DFT results

Within r²SCAN+D3(BJ), orthorhombic AlCrO2Cl2 (Pmm2) is found to have a volume of 15.3 Å³/atom.

tetragonal MgSO4 (I-4) (+0.5% [001] uniaxial strain) was studied in PBEsol, where its volume equals 17.4 Å³/atom. Experiment gives unstrained MgSO4 (Pnma) a volume of 11.35 Å³/atom (diffraction).

Within SCAN0, ZrCoAs (F-43m) (+1.2% biaxial strain in the (001) plane) is found to have a volume of 16.0 Å³/atom.

orthorhombic Sc2ZrO (Cmmm) was studied in r²SCAN, where its volume equals 17.6 Å³/atom.

GeAs2S4 (R-3m) was studied in rVV10, where its volume equals 21.1 Å³/atom.

monoclinic Mg2Cd3SeS4 (Cm) was studied in r²SCAN, where its volume equals 24.9 Å³/atom.

Within PBEsol, hexagonal RuZn2Ga (P6_3/mmc) is found to have a volume of 15.0 Å³/atom.

trigonal InAlN2 (P3m1) (P = 2 GPa) was studied in r²SCAN, where its volume equals 12.8 Å³/atom.

Within MACE-MPA-0 (machine-learned potential), orthorhombic SrMg2O3 (Immm) is found to have a volume of 12.6 Å³/atom.

Within r²SCAN+D3(BJ)-ATM, tetragonal LaAgZnGa2 (I-4m2) is found to have a volume of 20.1 Å³/atom.

tetragonal CaZrPd2 (P4/mmm) was studied in HSE06, where its volume equals 20.8 Å³/atom.

tetragonal CdZr3N4 (I4/mmm) was studied in r²SCAN+D3(BJ)+SOC, where its volume equals 12.2 Å³/atom.